First-principles data

Formula, Space group, System, Method, Remark, Result, experiment
cesium thallium oxide CsTlO₂, No. 166, -0.75% isotropic strain within the (0001) plane, r²SCAN+D3(BJ)-ATM, -, lowest ω_opt(Γ) (< 0 if imaginary) 53.06 cm⁻¹; mean high-frequency relative permittivity 5.055; directionally averaged long-wavelength refractive index 2.248, -
ordered Sn₀.₃₇₅Si₀.₁₂₅Ge₀.₅, No. 38, -, MACE-MPA-0 (machine-learned potential), -, lowest ω_opt(Γ) (< 0 if imaginary) 43.73 cm⁻¹, -
InAl3As2Sb2, Cm, -, SCAN+rVV10, -, theoretical E_gap 0.86 eV, -
magnesium aluminum boride MgAlB₄, No. 191, -, r2SCAN, -, electronic density of states near the Fermi level (within about 0.2 eV) 0.103 states/eV per atom, -
ordered MgSe₀.₅Te₀.₅, No. 166, -0.8% isotropic strain within the (0001) plane, PBEsol, -, atomic volume 22.7 Å^3/atom, -
ordered Na₀.₅Li₀.₅AlTe₂, No. 82, -, LDA, doubtful, electron effective mass m* 0.61 mₑ, -
thallium gallium aluminum phosphide TlGa₃Al₂P₆, No. 156, -, PBEsol, without LO-TO splitting, ω_max(Γ) 450 cm⁻¹, -
MgScZr2C, P4/mmm, -, PBEsol, -, bulk modulus B0 113 GPa, -
ZrCo₂Sn intermetallic, No. 139, -, PBEsol, -, theoretical E_gap 0.00 eV, -
silica, No. 141, -, LDA, -, theoretical E_gap 6.25 eV, "SiO2 (amorphous, fused silica): band gap = 9.0 eV (298 K)"
V₂MnFeRu₄ intermetallic, No. 139, -, PBEsol, -, electronic density of states near the Fermi level (within about 0.2 eV) 0.987 states/eV per atom; near-EF spin polarization -24.66 %; shear modulus (VRH average) 104.2 GPa; isotropic Young's modulus in the Voigt–Reuss–Hill (VRH) scheme 275.3 GPa; elastic modulus C11 349.1 GPa; elastic modulus C12 181.9 GPa, -
copper iridium silicide Cu₃Ir₄Si₂, No. 164, -, r2SCAN, -, theoretical E_gap 0.00 eV, -
ordered Rb₀.₅Cs₀.₅HgAs, No. 164, -, HSE06, -, shear modulus (VRH average) 16.27 GPa; isotropic Young's modulus in the Voigt–Reuss–Hill (VRH) scheme 40.66 GPa; elastic modulus C11 71.96 GPa; elastic modulus C12 29.29 GPa; elastic modulus C13 8.13 GPa; elastic modulus C33 33.92 GPa, -
LuScNb2O8, Cm, -, HSE06, -, mass density 5.205 g/cm^3; mean nearest-neighbour (NN) spacing 1.937 Å; unit-cell parameter a 13.09 Å; unit cell dimension b 3.917 Å; unit cell dimension c 6.937 Å; angle between the a and c axes of the conventional cell 106.7 degrees, -
ZnAu₂Al intermetallic, No. 8, -, PBEsol, -, E_form -0.31 eV/atom, -
Ge3Si5, P-4m2, +1.2% biaxial strain in the (110) plane, PBEsol on HSE06 bands + SOC, -, electron mobility averaged over all directions at room temperature 1020 cm²/(V s); average electron mobility μe parallel to the strain plane at room temperature 1450 cm²/(V s); μe at room temperature (⊥ strained plane) 161.0 cm²/(V s); orientation-averaged mobility of holes at room temperature 4840 cm²/(V s); mean in-plane hole mobility at room temperature (plane of strain) 4388 cm²/(V s); hole mobility perpendicular to the strained plane at room temperature 5744 cm²/(V s), -
AsB₂K₆Sb₃, No. 1, -, TASK, -, hole effective mass mh* harmonically averaged over directions 1.008 mₑ, -
ClH₂S₂Y, No. 11, -, LDA, -, hole effective mass mh* harmonically averaged over directions 0.871 mₑ, -
Mg₃Sc₂Fe intermetallic, No. 123, -, PBEsol+DMFT, -, largest long-lived d-shell local moment in the paramagnetic state 0.241 μB; largest instantaneous d-shell moment m_inst 1.683 μB; quasi-particle mass in units of the bare band mass 1.169, -
beryllium mercury zinc telluride Be₃HgZn₂Te₆, No. 156, -, r2SCAN, without LO-TO splitting, ω_max(Γ) 481 cm⁻¹, -
gallium aluminum oxide GaAlO₃, No. 160, -, r²SCAN+D3(BJ), -, theoretical lowest direct bandgap 2.779 eV, "GaAlO3 (alloy, R-3c): band gap = 6.45 eV (film, XPS energy-loss onset)"
beryllium silver lead sulfide BeAg₂PbS₄, No. 82, -, PET-OMAD-S (machine-learned potential), -, bulk modulus B0 62 GPa, -
GeO₈Sc₄, No. 12, -, AM05, -, theoretical E_gap 3.40 eV, -
magnesium selenide, No. 160, +2% [11̄00] uniaxial strain, HSE06, -, theoretical E_gap 3.56 eV, "unstrained MgSe (zinc blende, F-43m): band gap = 4.05 eV (300 K)"
As₄BGa₂In, No. 160, "biaxially strained by -2.4% in the (0001) plane, cell otherwise fixed", HSE06, -, energy difference ΔE with respect to the unstrained lattice 14.36 meV atom⁻¹; average in-plane stress (tensile positive) -4.621 GPa, -
GeLi₂MgS₂Se₂, No. 5, -, PET-OMAD-S (machine-learned potential), -, E_form -0.97 eV/atom, -
ordered RbCuS₀.₅Se₀.₅, No. 38, -, r²SCAN+D3(BJ), -, atomic volume 30.4 Å^3/atom, -
magnesium bismuth fluoride MgBi₂F₁₂, No. 2, -, rVV10, doubtful: two programs disagree under rVV10, theoretical E_gap 2.07 eV, -
barium scandium copper germanide BaScCu₂Ge₂, No. 164, -, PBEsol, -, "lowest ω_opt(Γ) (< 0 if imaginary) 72.67 cm⁻¹; phonon-limited basal-plane resistivity at room temperature 26.75 micro-ohm cm; ρc (phonon-limited, 300 K) 56.15 micro-ohm cm; electron-phonon mass enhancement parameter λ 0.317; electron mean free path at room temperature 8.855 nm", -
In3P2Sb, I-4m2, at 2 GPa, B3LYP, -, theoretical lowest direct bandgap 1.014 eV, -
Gd₆O₁₂Te, No. 148, -, r2SCAN, -, E_form -3.29 eV/atom, -
Al₂B₃N₅, No. 119, -2% isotropic strain within the (100) plane, HSE06, -, theoretical E_gap 3.66 eV, -